When rhombohedral sodium lithium niobium oxide (NaLiNb2O6) in R3, #146 (shear strain of +3% between the [0001] and [11-20] directions) is calculated with GGA-PBE (remark: doubtful), the effective mass of electrons is 2.38 m₀.

We ran GGA-PBE on tetragonal intermetallic CuAl3 in P4/mmm, #123 (remark: without LO-TO splitting) and found that its ω_max(Γ) is 283 1/cm.

We ran GGA-PBE on Ni4GeSi in P-6m2 (at 3 GPa) and found that its ΔV/V is -1.532 %.

We ran HSE06@PBE on Ge2SSe3 in C2 and found that its calculated band gap E_g is 2.60 eV.

When epsilon-indium monoselenide is calculated with MACE-MPA-0+D3(BJ) (machine-learned potential), the elastic stiffness coefficient c44 is 8.73 GPa.

We ran GGA-PBE on CsCl-type CsAu in Pm-3m (+2.4% uniaxial strain along [001], other dimensions held) (remark: doubtful) and found that its effective mass of electrons is 0.28 m₀.

We ran r²SCAN on orthorhombic strontium stannate (SrSnO3) in Imma, #74 and found that its E_f is -2.55 eV per atom.

We ran r²SCAN on cubic cesium iodide (CsI) in Pm-3m, #221 (in the unit cell of TlI) (remark: doubtful) and found that its directional harmonic mean hole mass ⟨1/m_h*⟩⁻¹ is 0.676 m₀.

We ran LAK on a two-dimensional structure of Zn2NCl (remark: doubtful) and found that its VBM depth below vacuum is 4.17 eV.

When silicon clathrate VIII (ε_[001] = +3.6%, uniaxial) is calculated with DFT-LDA, the mean atomic volume is 22.1 Å³/atom. Experimentally, unstrained Si (Fd-3m) has a volume of 20.02 Å³/atom (298 K, diffraction).

When α-quartz silica in P3221, #154 is calculated with DFT-LDA, the cell parameter a is 4.877 Å, the unit-cell parameter c is 5.382 Å, the ρ is 2.700 g/cc and the mean NN distance is 1.613 Å. When it is measured, a = 4.9, c = 5.397 Å (α-quartz, single crystal) and the density is 2.6 g/cm³ (quartz, 293 K).

When tetragonal iron (Fe) in I4/mmm, #139 ((001) in-plane biaxial strain of +2.4%) is calculated with MACE-MPA-0 (machine-learned potential), the ω_max(Γ) of the simulation cell is 110.5 1/cm.

When rhombohedral hafnium tin nitride (Hf3Sn3N8) in R-3m, #166 ((11-20) in-plane biaxial strain of +2%) is calculated with GGA-PBEsol, the calculated band gap E_g is 0.00 eV.

We ran LDA (VWN) on tetragonal intermetallic PtGa2 in I4/mcm, #140 and found that its electronic density of states near the Fermi level (within about 0.2 eV) is 0.394 states/eV per atom.

We ran GLLB-SC on monoclinic Cd4Zn2Se3Te3 in Cm, #8 (ε_[010] = -3.6%, uniaxial) and found that its effective mass of electrons is 0.09 m₀.

We ran SevenNet-0 (machine-learned potential) on tetragonal potassium lead tin fluoride (K2PbSnF6) in P4/mmm, #123 and found that its E_f is -2.42 eV per atom.